Calculations on CeNi2P2 [I4/mmm] (+0.8% biaxial strain in the (100) plane) with DFT-PBEsol yield a strain energy of 1.639 meV per atom and an average of the two in-plane principal stresses (tension taken as positive) of 2.272 GPa.
Calculations on orthorhombic lead(II) chloride ([010], [100] shear strain component = +1.5%) with DFT-HSE06 yield a calculated band gap of 4.85 eV. When unstrained PbCl2 (orthorhombic, Pnma) is measured, the band gap is 4.86 eV (5 K, from n=1 and n=2 excitons, assumed hydrogenic, exciton series).
With DFT-HSE06, we obtain for Ga2Hg2S3Te [#6] (remark: doubtful: it includes the strain energy of another functional's geometry) a ΔEf of -0.28 eV atom⁻¹.
With SevenNet-l3i5+D3(BJ) (machine-learned potential), we obtain for SeO3 (selenium trioxide) [#114] a cell volume per atom of 15.4 Å³ per atom. As measured, it has a volume of 15.32 Å³/atom (diffraction).